Computed values

| crystal | space group | case | theory | result | experiment |
|---|---|---|---|---|---|
| Mg3ZnS2Se2 | P3m1 | - | LAK | calculated lowest direct band-gap energy E_dir 3.004 eV | - |
| K2HgCl4 | #12 | - | DD-RSH-CAM | calculated lowest direct band-gap energy E_dir 6.036 eV | - |
| Sr2TeSe | P4/mmm | - | GW (G₀W₀@HSE06) | calculated lowest direct band-gap energy E_dir 2.098 eV | - |
| Ti2FePdSb2 | #122 | 5 GPa | EV93 | calculated lowest direct band-gap energy E_dir 0.870 eV | - |
| K2SnCl4I2 | #139 | lattice fixed to that of Rb2SnCl4I2 | evGW0@r2SCAN | calculated lowest direct band-gap energy E_dir 4.014 eV; median of the optical transition energies 10.65 eV | - |
| Cs2PoI6 | #225 | +3% biaxial strain parallel to (110) | HSE | calculated lowest direct band-gap energy E_dir 2.527 eV | - |
| Al2Hf2O7 | #12 | - | GW (G₀W₀@PBEsol) | calculated lowest direct band-gap energy E_dir 5.407 eV | - |
| Cu2CrSe4 | #121 | -1% uniaxial deformation along [001] | r2SCANh | calculated lowest direct band-gap energy E_dir 1.008 eV | - |
| BaSrGeS4 | #11 | -2.4% [100] uniaxial strain, lateral dimensions fixed | HSE | calculated lowest direct band-gap energy E_dir 3.801 eV; strain energy per atom 3.212 meV/atom; uniaxial stress (tension positive) -1.538 GPa | - |
| InGa2Al3As6 | #156 | -1.6% uniaxial deformation along [11-20] | optB86b-vdW | calculated lowest direct band-gap energy E_dir 0.495 eV | - |
| MgHfSi2O7 | #5 | - | sX-LDA | calculated lowest direct band-gap energy E_dir 6.384 eV; median of the optical transition energies 12.89 eV | - |
| Cs2PbF2I4 | #139 | - | r2SCANh | calculated lowest direct band-gap energy E_dir 1.263 eV | - |
| MgTiP2O8 | C2/m | - | Hartree-Fock | calculated lowest direct band-gap energy E_dir 13.15 eV | - |
| oxide argyrodite Li6PO5Br | - | +0.5% biaxial strain parallel to (001) | rSCAN | calculated lowest direct band-gap energy E_dir 6.062 eV | - |
| PbSnS2 | #38 | - | HSE | calculated lowest direct band-gap energy E_dir 1.327 eV | - |
| C6H10BrNPbS2 | #2 | - | DD-PBE0 | calculated lowest direct band-gap energy E_dir 4.985 eV | - |
| C16H14IN3S2 | #1 | 3 GPa | TASK | calculated lowest direct band-gap energy E_dir 3.115 eV | - |
| C2H8N2 | P21/c | at 2 GPa | GW (G₀W₀@HSE06) | calculated lowest direct band-gap energy E_dir 7.536 eV | - |
| CdPb7Te8 | #160 | - | HSE | calculated lowest direct band-gap energy E_dir 1.173 eV | - |
| chalcopyrite AgAlS2 | - | -1% biaxial strain parallel to (100) | B1WC | calculated lowest direct band-gap energy E_dir 3.057 eV | unstrained AgAlS2 (I-42d): band gap 3.13 eV (single crystal, room-temperature gap) |
| PbCdF4 | #123 | 20 GPa | mBEEF | calculated lowest direct band-gap energy E_dir 4.599 eV | - |
| RbSc5Te4Se4 | #8 | +3.6% biaxial (001) strain at constant perpendicular cell length | HSE | calculated lowest direct band-gap energy E_dir 1.737 eV | - |
| Ag2ClI | P3m1 | +1% uniaxial strain along [11-20] | r²SCAN | calculated lowest direct band-gap energy E_dir 1.360 eV | - |
| C5H3Cl2N | Fmm2 | - | HSE06+D3(BJ) | calculated lowest direct band-gap energy E_dir 5.087 eV | - |
| Pb2HfO4 | #139 | 12 GPa | HSE | calculated lowest direct band-gap energy E_dir 2.738 eV | - |
| LaYO3 | #74 | - | HSE | calculated lowest direct band-gap energy E_dir 5.242 eV | - |
| La2O2S | #164 | lattice fixed to that of Pr2O2S | DFT-LDA | calculated lowest direct band-gap energy E_dir 3.393 eV | - |
| SrPb2SnTe3S | #6 | -1% uniaxial deformation along [100] | HSE | calculated lowest direct band-gap energy E_dir 1.286 eV; hole effective mass mh* harmonically averaged over directions 0.149 m0; strain energy per atom 0.367 meV/atom; uniaxial stress (tension positive) -0.343 GPa | - |
| C10H8N2 | #14 | +2% uniaxial deformation along [001] | HSE06+D3 | calculated lowest direct band-gap energy E_dir 4.218 eV | - |
| AgAlGeO4 | #82 | - | HSE | calculated lowest direct band-gap energy E_dir 2.488 eV | - |
| PbZnS2 | #122 | - | evGW0@r2SCAN | calculated lowest direct band-gap energy E_dir 1.963 eV | - |
| TaRuFeAl | #216 | - | GGA-PBEsol | calculated lowest direct band-gap energy E_dir 0.300 eV | - |